First-principles data

Calculations on a neutral iodine-on-titanium antisite defect in α-titanium nitride iodide (space group Pmmn, orthorhombic) (24-atom supercell, elemental reference states) with PBE+D3(BJ) (remark: doubtful) yield a formation energy E_f of 8.1 eV.

With LDA, we obtain for N substituting for O (site 2 of 4) in CdSn5O6 (space group Pmm2) (8.33% N) a density of electronic states g(E) within roughly 0.4 eV on either side of the Fermi level of 0.108 states/eV per atom.

Calculations on silver substituting for platinum (next to 8 Co and 4 Cu) in Co₃Pt₂Cu₃ (space group P-4m2, tetragonal) (25% Ag-doped) with GGA-PBE yield a density of electronic states g(E) within roughly 0.4 eV on either side of the Fermi level of 0.987 states/eV per atom, a DOS spin polarization near E_F of -65.30 %, a cell spin magnetic moment of 11.31 μ_B and a highest spin magnetic moment among all atomic sites of 1.732 μ_B.

Calculations on rock-salt potassium iodide(001) (thickness t = 14.4 Å) with PW91 (remark: doubtful: it includes the strain energy of another functional's geometry) yield an E_surf of 0.1 J/m^2. When it is measured, the surface energy is 0.139 J/m² ((001) face, extrapolated to 0 K, cleavage or contact angle).

With GGA-PBE, we obtain for the (110) surface of Pt2GeSi (space group P4mm) (9.8 Å film) (remark: doubtful) a density of electronic states g(E) within roughly 0.2 eV on either side of the Fermi level of 0.165 states/eV per atom.

Calculations on a neutral Li vacancy (site 2 of 2) in Li2TaNbO6 (space group R3) (40-atom cell) with HSE yield a calculated largest gap near E_F of 4.239 eV, a calculated E_LUMO − E_HOMO of 0.000 eV, a cell spin magnetic moment of 1 μ_B and a highest spin magnetic moment among all atomic sites of 0.164 μ_B.

With PBE+D3(BJ), we obtain for tin substituting for bismuth in demicheleite-(Br) (bismuth thiobromide) (substitution level 1/8) a cell spin magnetic moment of 1 μ_B and a highest spin magnetic moment among all atomic sites of 0.251 μ_B.

With r²SCAN, we obtain for ordered Zr₀.₅Ti₀.₅O₂ (space group Pmma, orthorhombic) a calculated largest gap near E_F of 2.435 eV and a calculated E_LUMO − E_HOMO of 2.435 eV. Measurements on Zr0.5Ti0.5O2 (alloy, Pbcn) find a band gap of 3.65 eV (diffuse reflectance at room temperature).

Calculations on Te substituting for Se in Ti2SeS (space group Imm2) (12.5% Te) with r²SCAN yield a cell length a of 3.363 Å, a lattice constant b of 6.651 Å, a c-axis length of 5.829 Å, a mean distance between the dopant and its 6 nearest neighbours of 2.645 Å and a volumetric strain based on volume per atom of 1.743 %.

Calculations on the (010) surface of Al4AsSb3 (space group Cm) (8.6 Å film) with GGA-PBEsol yield a conduction band minimum below the vacuum level of 4.3 eV.

With GGA-PBE, we obtain for ordered In₀.₂₅Ga₀.₇₅N (space group Pmn2₁, orthorhombic) a calculated largest gap near E_F of 0.837 eV and a calculated E_LUMO − E_HOMO of 0.837 eV. As measured, In0.25Ga0.75N (alloy, P63mc) has a band gap of 2.55 eV (film, 105 nm, 295 K, optical transmission).

With MACE-MPA-0 (machine-learned potential), we obtain for Ti substituting for Ta in ScTaMo4 (space group F-43m) (1 in 4) a substitution energy E_sub of 0.1 eV.

With rigid-ion Morse (force field), we obtain for BaSrZrSnO₆ (space group I-4, tetragonal) (remark: doubtful) a K_0 of 159 GPa.

Calculations on HgTe (space group F-43m) with GGA-PBEsol yield a K_0 of 42 GPa. In experiments on HgTe (F-43m), the bulk modulus is 42.3 GPa (zincblende).

Calculations on a neutral titanium vacancy defect in TiTaNi₄ (space group F-43m, cubic) (24-atom supercell) with GGA-PBE yield a density of electronic states g(E) within roughly 0.4 eV on either side of the Fermi level of 1.111 states/eV per atom.

Calculations on VSiC₂(11-20) (space group P3m1, trigonal) (thickness t = 7.8 Å) with GGA-PBE yield a mean NN distance of 1.864 Å, a geometric slab thickness excluding atomic radii of 6.460 Å and a shortest nearest-neighbor distance of 1.794 Å.

With GFN1-xTB (tight binding), we obtain for ordered In₀.₂₅Al₀.₇₅P (space group I-42m, tetragonal) a V/N of 23 A^3/atom.

Calculations on Sn₂CGe(11-20) (space group R3m, rhombohedral) (thickness t = 7.8 Å) with GGA-PBE (remark: doubtful: it includes the strain energy of another functional's geometry) yield an E_surf of 0.5 J/m^2.

Calculations on PdSn4 (space group Ccce) with r²SCAN yield a ΔH_f of -0.1 eV atom⁻¹. Experimentally, it has a formation enthalpy of -135 kJ/mol.

With r2SCAN+D3(BJ), we obtain for N substituting for S (next to 3 W) in WVS2Se2 (space group P3m1) (1 in 8) a density of electronic states g(E) within roughly 0.4 eV on either side of the Fermi level of 0.202 states/eV per atom, a DOS spin polarization near E_F of -34.87 %, a cell spin magnetic moment of 3.941 μ_B and a highest spin magnetic moment among all atomic sites of 1.043 μ_B.

Calculations on a thin (0001)-oriented layer of lanthanum metal (La) (~12 Å thick, outermost La replaced by Sm) with GGA-PBEsol yield a magnetization M of 3.5 μ_B/atom.

Calculations on a neutral aluminum vacancy defect in InAlS₃ (space group R-3, rhombohedral) (30-atom supercell, elemental reference states) with GGA-PBE yield a formation energy E_f of 4.6 eV.

Calculations on a neutral germanium vacancy defect in ordered Ba₀.₅Sr₀.₅GeO₃ (space group P4/mmm, tetragonal) (40-atom supercell) with GGA-PBEsol yield an average outward breathing displacement of the defect's nearest neighbours of 0.202 Å and a max. displacement of host atoms of 0.290 Å.

Calculations on the (001) surface plane of stishovite (silicon(IV) oxide) (thickness t = 6.7 Å) with revPBE (remark: doubtful: it includes the strain energy of another functional's geometry) yield an E_surf of 2.5 J/m^2. Experimentally, SiO2 (amorphous) has a mean surface energy of 0.27 J/m² (surface enthalpy).

Calculations on RhCo(11-20) (space group R-3m, rhombohedral) (thickness t = 5.2 Å) with MACE-MPA-0 (machine-learned potential) yield an E_surf of 2.2 J/m^2.

With GGA-PBEsol, we obtain for orthorhombic nickel monogermanide(100) (space group Pnma, orthorhombic) (thickness t = 10.5 Å) an E_vac − E_F of 4.5 eV.

Calculations on selenium substituting for carbon in Nb₂WCN₂ (space group P3m1, trigonal) (substitution level 1/4) with PET-MAD-S 1.6 (machine-learned potential) yield a substitution energy E_sub of 3.5 eV.

Calculations on K5Ba2Sb3 (space group I4/mmm) with PBE+D4 yield a ΔH_f of -0.5 eV atom⁻¹.

Calculations on Ga₂S₂Te(100) (space group I4₁md, tetragonal) (thickness t = 7.2 Å) with GGA-PBE yield an E_vac − E_VBM of 5.3 eV.

With GGA-PBE, we obtain for a neutral Si-on-C antisite in CSi3 (space group P-4m2) (32-atom cell) a density of electronic states g(E) within roughly 0.4 eV on either side of the Fermi level of 0.117 states/eV per atom.

Calculations on the (010) surface plane of cadmium monoantimonide (CdSb) (space group Pbca, orthorhombic) (thickness t = 8.4 Å) with GGA-PBEsol yield an E_vac − E_VBM of 4.5 eV.

With GGA-PBE, we obtain for IrCo₃(110) (space group Cmc2₁, orthorhombic) (thickness t = 13.1 Å) a mean NN distance of 2.486 Å, a geometric slab thickness excluding atomic radii of 11.87 Å and a shortest nearest-neighbor distance of 2.409 Å.